| formula | symmetry | system | functional | result | expt. |
|---|---|---|---|---|---|
| Ge4SSe3 | Pm | +2.4% uniaxial strain along [100] | rVV10 | longest Se–neighbour distance in the first coordination sphere 2.635 angstrom; mean transverse normal strain -0.732 % | - |
| rock-salt SnS | Fm-3m | on the lattice of SnSe | HSE06 hybrid DFT | calculated minimum direct energy gap 0.280 eV | unstrained SnS (alpha-SnS, orthorhombic Pnma): smallest direct gap 1.39 eV (single crystal, 27 K, spectroscopic ellipsometry) |